DFT results

With r²SCAN, we obtain for ZrTiN2O (space group No. 9) (-2% biaxial strain in the (001) plane) a theoretical smallest direct gap of 2.232 eV.
Calculations on spinel CdAl2O4 (+1.6% uniaxial strain along [001]) with LDA yield a mean electron effective mass of 0.31 electron masses.
With GGA-PBEsol, we obtain for cubic PbZrO3 (space group No. 221) a bulk modulus of 170 GPa. Experiment gives PbZrO3 (orthorhombic (I), Pbam) a bulk modulus of 154 GPa (K0' fixed at 4, Birch-Murnaghan fit, X-ray diffraction).
With r²SCAN, we obtain for Ga2AlAsSb2 (space group Imm2) (-2% biaxial strain in the (001) plane) a lattice constant a of 4.154 Å, a lattice constant b of 4.162 Å, a lattice constant c of 18.23 Å, a density of 5.108 g/cm³, a mean distance to the nearest neighbour of 2.552 Å and a shortest distance from Ga to its first shell of neighbours of 2.502 Å.
With r²SCAN, we obtain for Pb2SnZrO6 (space group No. 123) a mean electron effective mass of 0.29 electron masses.
Calculations on WTiO4 (space group No. 12) (-1.5% biaxial strain in the (001) plane, other dimensions held) with GGA-PBE (remark: doubtful: the gap is so narrow that the bands may be crossed or inverted) yield a theoretical band gap of 0.0 eV.
With PET-OMat-S (machine-learned potential), we obtain for Sn2Ge5Si (space group No. 156) a volume of 26 Å³ per atom.
Calculations on trigonal Te (space group No. 154) with PBEsol+D3 yield a volume of 31 Å³ per atom. Measurements on it find a volume of 34.00 Å³/atom (diffraction).